RbSm2CuS4 (Cmcm): theory against experiment

### Volume
| source | value | notes |
|---|---|---|
| HSE | 24.67 Å³/atom | calculated |
| r²SCAN | 24.55 Å³/atom | calculated |
| r2SCAN+rVV10 | 24.11 Å³/atom | calculated |
| lab | 24.17 Å³/atom | diffraction |